Task: estimate the SOGGA result for AgRhS2 in R3m (remark: without LO-TO splitting).
Answer: highest zone-center phonon 393 cm-1

Task: estimate the BEEF-vdW result for Au2Ag in Immm (remark: without LO-TO splitting).
Answer: highest zone-center phonon 122 cm-1

Q: What does GGA-PBEsol give for Rb2CaCl4 in I4/mmm (remark: without LO-TO splitting)?
A: The highest zone-center phonon is 298 cm-1.

Q: What does DFT-LDA give for ScRhPt2 in P4/mmm (remark: without LO-TO splitting)?
A: The highest zone-center phonon is 253 cm-1.

Task: estimate the HSE result for scheelite-type zirconium orthogermanate ((001) in-plane biaxial strain of +1.5%) (remark: without LO-TO splitting).
Answer: highest zone-center phonon 784 cm-1
In experiments on unstrained ZrGeO4 (I41/a), the highest zone-centre phonon is 802 cm⁻¹ (powder, Raman spectroscopy).

Q: What does PET-MAD-S 1.6 (machine-learned potential) give for Ba2In3Ge in R-3m (remark: without LO-TO splitting)?
A: The highest zone-center phonon is 147 cm-1.

Task: estimate the GGA-PBEsol result for Ti6CuPd in Pm-3 (remark: without LO-TO splitting).
Answer: highest zone-center phonon 297 cm-1

Q: What does r2SCAN+rVV10 give for Ti3Se2 in I4/mmm (remark: without LO-TO splitting)?
A: The highest zone-center phonon is 332 cm-1.